Computed values

1. Pca2₁ ZrO2 with Al on 12.5% and Nb on 12.5% of the cation sites, zero stress, one Zr24Al4Nb4O64 special quasirandom structure (SQS): r2SCAN+rVV10 (remark: not checked against measurements) cell parameter a 5.309 Å, cell length b 4.976 Å, unit-cell dimension along the c axis 5.041 Å
2. polar orthorhombic (Pca21) Hf0.5Zr0.5O2 with Gd on 6.25% of the cation sites and compensating vacancies on 1.56% of the O sites, (111) film at -3% biaxial strain, one quasi-random Hf15Zr15Gd2O63 cell: PBEsol (remark: not checked against measurements) cell parameter a 5.185 Å, cell length b 5.009 Å, unit-cell dimension along the c axis 5.061 Å
3. fcc Ca (space group Fm-3m): RPBE unit-cell edge length a 5.6213 Å [experiment: a = 5.58 Å]
4. In-doped zinc-blende Ga0.75Sc0.25N (2.08% of cations replaced), zero stress, one Ga35Sc12InN48 special quasirandom structure (SQS): PBEsol (remark: not checked against measurements) cell parameter a 4.596 Å
5. planar-constrained layered hexagonal phase of AlN with scandium occupying entire c-axis columns at a cation fraction of 41.7%, fully relaxed Al28Sc20N48 supercell: r2SCAN+rVV10 cell parameter a 3.450 Å, unit-cell dimension along the c axis 4.352 Å
6. Pca21-phase ZrO2 doped with 6.25% Gd and 6.25% Sc (cation-site basis) and containing 3.12% compensating O vacancies (O-site basis), zero stress, one Zr28Gd2Sc2O62 special quasirandom structure (SQS): PBEsol (remark: not checked against measurements; a more distorted form of the stress-free polar phase is lower) cell parameter a 5.254 Å, cell length b 5.067 Å, unit-cell dimension along the c axis 5.113 Å
7. zinc blende GaN with Ca on 6.25% of the cation sites and compensating vacancies on 2.08% of the N sites, stress-free, one quasi-random Ga45Ca3N47 cell: r2SCAN+rVV10 (remark: not checked against measurements) cell parameter a 4.532 Å
8. rock-salt GaN doped with 33.3 at.% Dy (cation basis), zero stress, one Ga32Dy16N48 special quasirandom structure (SQS): r2SCAN+rVV10 (remark: not checked against measurements) cell parameter a 4.572 Å
9. wurtzite AlN with Ca on 4.17% of the cation sites and Hf on 4.17% of the cation sites, stress-free, one quasi-random Al44Ca2Hf2N48 cell: r2SCAN+rVV10 (remark: not checked against measurements) cell parameter a 3.154 Å, unit-cell dimension along the c axis 5.006 Å
10. AlN in the flat-layer P6_3/mmc-type hexagonal structure (planarity imposed), with B on 16.7% and Y on 16.7% of cation sites, zero stress, one Al32B8Y8N48 special quasirandom structure (SQS): r2SCAN (remark: not checked against measurements) cell parameter a 3.367 Å, unit-cell dimension along the c axis 4.539 Å
11. Hf-substituted rutile TiO2 (1 Hf_Ti per 8-f.u. cell), (101) film coherently strained to SnO2, space group P1, axes of the ideal rutile cell: PBEsol (remark: not checked against measurements; for one orientation of the dopants) lattice parameter along the a axis 4.778 Å, unit-cell dimension b 4.769 Å, length of lattice vector c 2.956 Å, Vf.u. 33.63 Å3, largest deviation of α, β or γ from 90° 3.0 deg
12. GePdTi (space group #62), lattice parameters b < a < c: r2SCAN unit-cell edge length a 6.393 Å, unit cell dimension b 3.845 Å, length of lattice vector c 7.550 Å [experiment: a = 6.371, b = 3.857, c = 7.537 Å (X-ray diffraction, on the paper's own axes)]
13. rock salt Ga0.75Sc0.25N with compensating vacancies on 2.08% of the cation sites and compensating vacancies on 2.08% of the N sites, zero stress, one Ga35Sc12N47 special quasirandom structure (SQS): PBEsol cell parameter a 4.299 Å
14. SnNb3S6 (space group P63/mcm): r2SCAN unit-cell edge length a 5.825 Å, length of lattice vector c 14.491 Å
15. polar orthorhombic (Pca21) Hf0.5Zr0.5O2 with Y on 12.5% of the cation sites, Ti on 6.25% of the cation sites and compensating vacancies on 3.12% of the O sites, stress-free, one quasi-random Hf13Zr13Y4Ti2O62 cell: PBEsol (remark: not checked against measurements) cell parameter a 5.204 Å, cell length b 5.081 Å, unit-cell dimension along the c axis 5.088 Å
16. anatase TiO2, (001) film clamped to the lattice of SrVO3, space group I41/amd, the ideal anatase cell's axes a ≤ b: LDA (remark: not checked against measurements) lattice parameter along the a axis 3.776 Å, unit-cell dimension b 3.776 Å, length of lattice vector c 9.332 Å, Vf.u. 33.27 Å3